According to PBE+D3(BJ), InVN₂Cl₂ in Cm has a volume per atom of 18.7 A^3/atom.
According to r²SCAN, sodium lanthanum titanate (NaLaTi₂O₆) in P4/mmm (remark: doubtful) has an effective mass of electrons of 0.66 m0.
At the LDA+U level, O3-potassium chromium disulfide (NM calculation) (remark: doubtful: it includes the strain energy of another functional's geometry) shows a total energy with respect to the ferromagnetically initialized calculation of 2679 meV per Cr atom.
At the PBEsol level, BaPbTi₂O₆ in Imm2 shows a crystal density of 7.060 g cm⁻³, an avg. NN distance r_NN of 2.026 Å, an a-axis length of 5.638 Å, a unit cell dimension b of 7.855 Å, a c-axis lattice parameter of 5.696 Å and a mean distance d_avg of the 12 nearest atoms from the Pb site of 2.828 Å.
According to MACE-MPA-0 (machine-learned potential), B1 potassium fluoride (+1.2% (111) biaxial strain) has a strain energy E_s of 0.937 meV/atom and an average in-plane stress (σ_xx + σ_yy)/2 (tensile > 0) of 0.620 GPa.
According to PBE+D4, orthorhombic barium orthosilicate (+1.5% (010) biaxial strain) has a calculated minimum direct energy gap of 4.882 eV.
At the PBEsol level, HgZn₃Te₄ in Amm2 (uniaxial strain ∥ [010]: -3%) shows a harmonic average of the effective mass of holes over crystal directions of 0.129 m0, a strain energy E_s of 5.101 meV/atom and a stress along the uniaxial loading direction (positive for tension) of -1.813 GPa.
According to PBE, FePt₂Ni₉ in P4/mmm has a magnetization M of 0.79 μB per atom.
According to PBE, wurtzite boron nitride has a softest optical mode frequency at q = 0 (negative if unstable) of 472.5 cm⁻¹, an average ε_∞ of 4.614, an orientationally averaged refractive index in the long-wavelength limit of 2.148 and a double refraction (n_e − n_o) of 0.037. Measurements on BN (4-coordinated) find a refractive index of 2.117 (at 589 nm). Measurements on BN (F-43m) find an electronic permittivity of 4.46. Measurements on BN (hexagonal layered (hBN), P63/mmc) find a size of the birefringence of 0.9 (single crystal, at 250 nm, optically negative, imaging spectroscopic ellipsometry).
At the PET-MAD-S 1.6 (machine-learned potential) level, rutile TiO2 in P42/mnm (+3% biaxial strain in the (100) plane, other dimensions held) shows a strain energy E_s of 28.90 meV/atom and an average in-plane stress (σ_xx + σ_yy)/2 (tensile > 0) of 14.15 GPa.
At the PET-OMat-S (machine-learned potential) level, IrPd₂NiSi₂ in P3m1 shows an enthalpy of formation of -0.50 eV per atom.
According to PBEsol0, cubic cesium lead bromide in Pm3̄m has a calculated minimum direct energy gap of 3.146 eV.
According to PBE+D3(BJ), AlB₂P₂Sb in P3m1 has a volume per atom of 16.6 A^3/atom.
According to WC, bcc bismuth has a calculated energy band gap of 0.00 eV. Experimentally, Bi (phase not stated) has a band gap of 0.8 eV (monolayer, planar honeycomb bonded to SiC(0001), topologically nontrivial gap).
According to r2SCAN+D3(BJ), NaLiC₂ in Imm2 has a volume per atom of 14.7 A^3/atom.
According to r²SCAN, TaTi2C2Si in P-6m2 (+1.6% uniaxial strain along [11-20], other dimensions held) has a N(E) within ~0.4 eV of E_F of 0.353 states/eV per atom, a strain energy E_s of 2.933 meV/atom and a stress along the uniaxial loading direction (positive for tension) of 5.081 GPa.